Simulation summary

Within r2SCAN, ZrWS4 (P-6m2) ((0001) plane strained biaxially by -1%) is found to have a calculated E_gap of 0.00 eV. CdHgH3F (Amm2) was studied in LDA, where its calculated E_gap equals 0.94 eV. Within MS2, an isolated sheet of InGaSSe is found to have a calculated E_gap of 1.70 eV. Within PBE, HScO2 (Pnma) (at the lattice parameters of HFeO2) is found to have a calculated E_gap of 4.74 eV. ThO2 (Fm-3m) (-2% biaxial strain in the (001) plane) was studied in r2SCAN, where its calculated E_gap equals 4.90 eV. In experiments on unstrained ThO2 (fluorite (cubic), Fm-3m), the band gap is 5.4 eV (single crystal, spectroscopic ellipsometry). SnGeSc2Sb2S8 (C222) (+4.5% biaxial strain in the (001) plane, other dimensions held) was studied in PBEsol, where its calculated E_gap equals 0.31 eV. Within revPBE, Ba2TiSnO6 (P4/mmm) (at p = 4 GPa) is found to have a calculated E_gap of 2.48 eV. Nb4C3N (Pm-3m) was studied in LAK, where its calculated E_gap equals 0.00 eV.